First-principles data

When Ti$_{3}$CN (space group P3$_{1}$12) is calculated with DFT-r2SCAN, the bulk modulus is 197 GPa.
When NiGa$_{2}$ (space group Immm) is calculated with DFT-r2SCAN, the bulk modulus is 118 GPa.
We ran DFT-r2SCAN on CsCuHfSe$_{3}$ (space group Cmcm) and found that its bulk modulus is 38 GPa.
We ran DFT-r2SCAN on MgB$_{4}$ (space group Pnma) and found that its bulk modulus is 165 GPa.
When K2H6C3(HCO3)2 (space group C2/c) is calculated with r2SCAN+rVV10, the bulk modulus is 30 GPa.
When Nb6O (space group C2/m) is calculated with DFT-PBEsol, the bulk modulus is 204 GPa.
When Ti4C3N (space group R-3m) is calculated with DFT-r2SCAN, the bulk modulus is 271 GPa.
We ran DFT-r2SCAN on AlCr$_{3}$O$_{6}$ (space group R3) and found that its bulk modulus is 240 GPa.
We ran DFT-r2SCAN on V$_{4}$Ni$_{12}$Cu$_{3}$Zn (space group P2$_{1}$/m) and found that its bulk modulus is 217 GPa.
When Mg4TeSe3 (space group P-43m) is calculated with r2SCAN+rVV10, the bulk modulus is 47 GPa.
When WMn$_{2}$Zn (space group Fm-3m) is calculated with DFT-PBEsol, the bulk modulus is 246 GPa.
When β-GaS (space group P6$_{3}$/mmc) is calculated with DFT-r2SCAN, the bulk modulus is 25 GPa. As measured, GaS (P63/mmc) has a bulk modulus of 37 GPa.
When SiBCP (space group R3m) is calculated with r2SCAN+rVV10, the bulk modulus is 193 GPa.
We ran DFT-PBEsol on TaNb$_{3}$N$_{5}$ (space group Cm) and found that its bulk modulus is 298 GPa.
When Sc$_{2}$MgN (space group P6$_{3}$/mmc) is calculated with DFT-r2SCAN, the bulk modulus is 79 GPa.
When LiCu$_{3}$N (space group Pm-3m) is calculated with DFT-r2SCAN, the bulk modulus is 118 GPa.
When PbZn$_{4}$SnO$_{4}$ (space group P1) is calculated with r2SCAN+rVV10, the bulk modulus is 76 GPa.
We ran DFT-r2SCAN on Co2SeS3 (space group P212121) and found that its bulk modulus is 109 GPa.
We ran DFT-r2SCAN on Ca$_{8}$Gd$_{15}$AuO$_{32}$ (space group C2/m) and found that its bulk modulus is 111 GPa.
We ran r2SCAN+U on PbTe$_{2}$O$_{7}$ (space group P2$_{1}$2$_{1}$2$_{1}$) and found that its bulk modulus is 68 GPa.
When K$_{3}$Zn$_{4}$InF$_{12}$ (space group Im-3m) is calculated with r2SCAN+rVV10, the bulk modulus is 89 GPa.
When Ge$_{4}$As$_{2}$Te (space group R-3m) is calculated with r2SCAN+D4, the bulk modulus is 59 GPa.
When L10 PdCd is calculated with DFT-r2SCAN, the bulk modulus is 129 GPa.
When CoAuO$_{2}$ (space group P6$_{3}$/mmc) is calculated with r2SCAN+U, the bulk modulus is 213 GPa.
When RbAsSeS5 (space group Pmn21) is calculated with r2SCAN+rVV10, the bulk modulus is 12 GPa.
When Ti$_{2}$WNi (space group Fm-3m) is calculated with DFT-r2SCAN, the bulk modulus is 186 GPa.
When Al2O3 (space group P-31m) is calculated with DFT-r2SCAN, the bulk modulus is 88 GPa. Measurements on Al2O3 (R-3c) find a bulk modulus of 239 GPa (powder, X-ray diffraction under hydrostatic compression).
We ran DFT-r2SCAN on RbKBa$_{5}$Nb$_{8}$O$_{26}$ (space group P4/mmm) and found that its bulk modulus is 67 GPa.
When Ru5Pd2 (space group R-3m) is calculated with DFT-r2SCAN, the bulk modulus is 277 GPa.
We ran DFT-r2SCAN on K$_{5}$Tl(CN$_{2}$)$_{3}$ (space group P1) and found that its bulk modulus is 32 GPa.
We ran DFT-r2SCAN on W$_{2}$Al (space group P4/nmm) and found that its bulk modulus is 230 GPa.
When Cu$_{5}$Ga$_{3}$Te$_{6}$I$_{2}$ (space group I-43m) is calculated with r2SCAN+rVV10, the bulk modulus is 54 GPa.